DFT results

When GaPt$_{3}$Ti$_{2}$ (P4/mmm) is calculated with hybrid DFT (HSE06), the volume is 15.4 A^3/atom. We ran PET-MAD-S 1.6 (machine-learned potential) on MgGePAs (I212121) and found that its volume is 23.4 A^3/atom. When SrAl$_{2}$O$_{4}$ (strontium monoaluminate) (C2) is calculated with MACE-MPA-0 (machine-learned potential), the volume is 14.3 A^3/atom. When SrAl2O4 (P21) is measured, the volume is 13.71 Å³/atom (diffraction). When MgN$_{2}$Ti (R$\bar{3}$m) ((0001) biaxial strain, ε = +3%) is calculated with DFT (PBEsol), the volume is 10.1 A^3/atom. We ran hybrid DFT (HSE06) on Cd$_{3}$S$_{4}$Te$_{2}$Zn$_{3}$ (P3m1) and found that its volume is 25.6 A^3/atom. When MgScSi$_{2}$ (P4/mmm) is calculated with r2SCAN+D3(BJ)-ATM, the volume is 16.7 A^3/atom. When AuInNiPd (Pmmm) ((001) biaxial strain, ε = -2%) is calculated with DFT (r2SCAN), the volume is 15.3 A^3/atom. When Ni$_{2}$Pt$_{7}$ (P$\bar{3}$1m) ((11$\bar{2}$0) biaxial strain, ε = +0.8%) is calculated with MEAM (force field), the volume is 14.3 A^3/atom. When CaEuGe$_{6}$PdPt (Amm2) is calculated with DFT (PBEsol), the volume is 19.6 A^3/atom. When AsCsLi$_{4}$PRb (Pmm2) is calculated with DFT (LDA), the volume is 23.4 A^3/atom. When AgPdY$_{2}$ (P4/mmm) ((110) biaxial strain, ε = +2%) is calculated with optB88-vdW, the volume is 23.2 A^3/atom. We ran PBEsol0+SOC on Na$_{4}$S$_{3}$Se$_{3}$Zr$_{2}$ (Cm) and found that its volume is 23.0 A^3/atom. We ran MACE-MPA-0 (machine-learned potential) on HfMoRhZr (P4mm) and found that its volume is 18.1 A^3/atom. When NiSn (P6$_{3}$/mmc) is calculated with r2SCAN+rVV10, the volume is 16.8 A^3/atom. Measurements on it find a volume of 18.18 Å³/atom (diffraction). We ran vdW-DF2 on Sn5SSe2Te2 (R3m) and found that its volume is 34.1 A^3/atom. When Cr$_{3}$FeMo$_{2}$ (R$\bar{3}$m) (P = 4 GPa) is calculated with DFT (LDA), the volume is 12.0 A^3/atom. When Si (Ia-3) (at 8 GPa) is calculated with GFN1-xTB (tight binding), the volume is 18.6 A^3/atom. In experiments on Si (Ia-3) at ambient pressure, the volume is 18.26 Å³/atom (diffraction). We ran r2SCAN+D3(BJ) on BSe (boron monoselenide) (Fmm2) and found that its volume is 16.4 A^3/atom. When IrPd (P$\bar{6}$m2) is calculated with DFT (LDA), the volume is 14.1 A^3/atom. When InPd$_{2}$Sr (R$\bar{3}$m) is calculated with DFT (LDA), the volume is 22.3 A^3/atom. When WSSe (R3m) is calculated with r2SCAN+rVV10, the volume is 19.4 A^3/atom. When Sb2S2Se (R3m) is calculated with rev-vdW-DF2, the volume is 25.2 A^3/atom. We ran EAM (force field) on PdTiZr (I4mm) (remark: doubtful: it relaxed to a cell whose proportions differ from the given one's by over 8%) and found that its volume is 18.9 A^3/atom. We ran DFT (r2SCAN) on HgPdS$_{2}$ (P3m1) (remark: doubtful: it relaxed to a cell whose proportions differ from the given one's by over 8%) and found that its volume is 22.4 A^3/atom. When In$_{3}$Sb$_{2}$Te$_{6}$Y (Cm) is calculated with N12-SX, the volume is 34.8 A^3/atom. When Ge$_{2}$MoNi$_{2}$Pd (P4mm) is calculated with DFT (r2SCAN), the volume is 13.5 A^3/atom. When As$_{3}$BiCa$_{4}$K$_{4}$ (I4mm) is calculated with DFT (r2SCAN), the volume is 35.3 A^3/atom. We ran DFT (LDA) on Al$_{5}$MoTi$_{2}$ (Pmmm) and found that its volume is 14.9 A^3/atom. We ran DFT (PBEsol) on KPN2 (Fd-3m) and found that its volume is 12.9 A^3/atom. We ran DFT (r2SCAN) on AlCMo$_{2}$ (R$\bar{3}$m) and found that its volume is 13.4 A^3/atom. When InO (indium(II) oxide) (I4/mmm) is calculated with DFT (PBEsol), the volume is 18.0 A^3/atom. We ran SevenNet-0 (machine-learned potential) on CGeV$_{2}$ (R3m) and found that its volume is 12.0 A^3/atom.